First-principles data

Q: What does HSE06 give for CdSe in P6_3/mmc?
A: The calculated smallest valence-to-conduction band gap at the same k-point is 0.872 eV.
When CdSe (P63mc) is measured, the band gap is 1.7 eV (bulk).

Q: What does PBEsol give for CsIrSe2 in P63/mmc (remark: without LO-TO splitting)?
A: The highest Γ-point phonon frequency is 218 cm^-1.

Task: estimate the PBEsol result for Sb2CrO2Te3 in I4/mmm.
Answer: transverse sound velocity vt of the polycrystalline aggregate 1.718 km/s and Debye temperature from elastic wave velocities 210.1 K

Q: What does mBEEF give for TaNbPt2Pd8 in C2/m (+3% strain applied along the [100] axis)?
A: The D(E) averaged from about 0.4 eV below to about 0.4 eV above EF is 0.624 states/eV per atom.

Q: What does PET-OMat-S (machine-learned potential) give for MgCd2STe2 in C2 (remark: doubtful)?
A: The G_VRH is 16.33 GPa, the modulus of elasticity (Hill average) is 43.63 GPa, the Hill-averaged Poisson ratio is 0.336, the polycrystalline longitudinal sound velocity is 3.558 km/s, the transverse sound velocity vt of the polycrystalline aggregate is 1.770 km/s and the Debye temperature from elastic wave velocities is 193.6 K.

Task: estimate the r2SCAN result for YLuV2O8 in I-4m2.
Answer: volume per atom 13 Å³/atom

Task: estimate the HSE06 result for WRh in Pmma (remark: doubtful: it includes the strain energy of another functional's geometry).
Answer: E_f -0.2 eV atom⁻¹

Q: What does HSE06 give for CoPS in Pmn2_1?
A: The distance from P to its farthest first-shell neighbor is 2.228 angstrom.

Q: What does HSE06 give for AgScMnCl6 in P312?
A: The volume per atom is 25 Å³/atom.

Q: What does HSE06 give for Hf3ZrMo6Cr2 in R3m?
A: The calculated energy band gap is 0.0 eV.

Task: estimate the PBEsol result for Ti3Pd2 in I4/mmm.
Answer: lowest ω_opt(Γ) (< 0 if imaginary) 117.6 cm^-1

Task: estimate the PBEsol result for Pb5S3Se2 in R-3m (remark: without LO-TO splitting).
Answer: highest Γ-point phonon frequency 227 cm^-1

Task: estimate the PET-OMat-S (machine-learned potential) result for V2TiO5 in Cmcm.
Answer: volume per atom 12 Å³/atom

Task: estimate the PBEsol result for BaAl2AgGe in I4mm.
Answer: E_f -0.4 eV atom⁻¹

Q: What does r2SCAN give for ScAgSeTe in R-3m?
A: The ρ is 6.003 g/cm^3, the nearest-neighbor distance averaged over all atoms is 2.763 angstrom, the unit cell dimension a is 4.432 angstrom, the unit cell dimension c is 35.06 angstrom and the Sc-site bond length averaged over the 7 nearest neighbours is 2.920 angstrom.

Q: What does HSE06 give for β-AgAlO2 (+2.4% shear deformation between [001] and [010])?
A: The calculated energy band gap is 2.4 eV.
Measurements on unstrained AgAlO2 (Pna21) find a band gap of 2.95 eV (powder).